First-principles data

When NiSn8Sb [C222] is calculated with LDA (remark: doubtful), the density of states within about 0.2 eV of the Fermi level is 0.514 states/eV per atom.
We ran r2SCAN on Sr2NbWO6 [P4/m] (at 4 GPa) and found that its lattice constant a is 5.631 Å, its lattice constant c is 3.991 Å, its density is 7.190 g/cm³, its mean distance to the nearest neighbour is 2.137 Å, its shortest distance from O to its first shell of neighbours is 1.989 Å and its longest distance from O to its first shell of neighbours is 2.003 Å.
We ran PBE on TiCSi$_2$O$_8$ [P3] and found that its density is 2.130 g/cm³, its mean distance to the nearest neighbour is 1.538 Å, its lattice constant a is 5.065 Å, its lattice constant c is 8.563 Å and its mean distance from the Ti site to its 4 nearest neighbours is 1.816 Å.
When KYPt$_2$P$_2$ [Pmm2] is calculated with PET-MAD-S 1.6 (machine-learned potential), the formation energy is -1.0 eV per atom.
We ran B3LYP on ordered W$_{0.5}$Mo$_{0.5}$Te$_2$ [P-6m2] and found that its calculated band gap is 1.5 eV.
When copper indium ditelluride [P3m1] is calculated with LDA, the volume is 29 Å³ per atom. Experimentally, CuInTe2 (I-42d) has a volume of 29.33 Å³/atom (diffraction).
We ran PET-OMAD-S (machine-learned potential) on gallium(III) antimonide [P4/mmm] (remark: without LO-TO splitting) and found that its highest zone-center phonon is 112 cm⁻¹. In the lab, GaSb (F-43m) shows a highest zone-centre phonon of 226 cm⁻¹ (by Raman scattering, on a bulk sample).
When CeH3O3 [P6_3/m, no. 176] is calculated with PET-OMat-S (machine-learned potential), the volume is 10 Å³ per atom.
We ran PBEsol on PbSbAsO$_6$ [P-31c] ((0001) plane strained biaxially by +1.2%) and found that its calculated band gap is 1.7 eV.
We ran PBEsol on ordered Sc$_{0.75}$Al$_{0.25}$N [I4/mmm] ((001) plane strained biaxially by +0.5%) (remark: without LO-TO splitting) and found that its highest zone-center phonon is 605 cm⁻¹.
When VTaO$_4$ [I-4m2] (FM state) is calculated with PBEsol, the lattice constant a is 3.873 Å, the lattice constant c is 9.656 Å, the density is 6.784 g/cm³ and the mean distance to the nearest neighbour is 1.975 Å.
We ran PBEsol on Na2SnTeO6 [R-3] and found that its bulk modulus is 140 GPa.
When Mg3CdO4 [Pm-3m] is calculated with r2SCAN (remark: doubtful), the hole mass (harmonic mean over directions) is 0.732 m_e.
When SnWO$_5$ [Pm] (+1% biaxial strain in (001), no Poisson relaxation) is calculated with PBE0@PBE, the calculated smallest direct gap is 3.369 eV.
When hexagonal diamond Si [P63/mmc] (+1% biaxial strain in the (10-10) plane) is calculated with PBEsol, the lowest optical phonon at the zone centre (negative if imaginary) is 98.33 cm⁻¹.
We ran SCAN on La$_2$FeAlO$_6$ [P4/mmm] and found that its density of states within about 0.2 eV of the Fermi level is 0.231 states/eV per atom and its spin polarisation near the Fermi level is -55.25 %.
When ZnB4Sn [Pmmm, no. 47] is calculated with PBEsol, the volume is 10 Å³ per atom.
We ran PBEsol on B2 nickel monoaluminide (ε_[001] = +2.4%, uniaxial) and found that its density is 6.032 g/cm³, its mean distance to the nearest neighbour is 2.484 Å, its shortest distance from Al to its first shell of neighbours is 2.484 Å, its longest distance from Al to its first shell of neighbours is 2.484 Å and its mean transverse strain is -0.871 %. In the lab, unstrained NiAl (Pm-3m) shows a density of 5850 kg/m³.
When Sr$_2$ZrPbO$_6$ [P4/mmm] is calculated with PBE (remark: doubtful), the hole mass (harmonic mean over directions) is 1.047 m_e.
When LiAsSe$_2$ [P4/mmm] is calculated with PBEsol, the bulk modulus is 67 GPa.
When WVC$_2$ [Pmm2] ((001) plane strained biaxially by +3%) is calculated with MACE-MPA-0 (machine-learned potential), the volume is 10 Å³ per atom.
We ran r2SCAN on HgPbO$_3$ [R32] ((0001) plane strained biaxially by +1%) and found that its energy relative to the unstrained cell is 1.950 meV/atom and its mean in-plane stress, positive in tension is 2.310 GPa.
We ran LDA on Zn$_6$S$_2$Se$_3$Te [P3m1] and found that its formation energy is -0.7 eV per atom.
When Ca$_2$ZnN$_2$ [I4/mmm] ((001) plane strained biaxially by +2.4%) is calculated with PBEsol, the hole mass (harmonic mean over directions) is 0.767 m_e, the energy relative to the unstrained cell is 8.994 meV/atom and the mean in-plane stress, positive in tension is 3.750 GPa.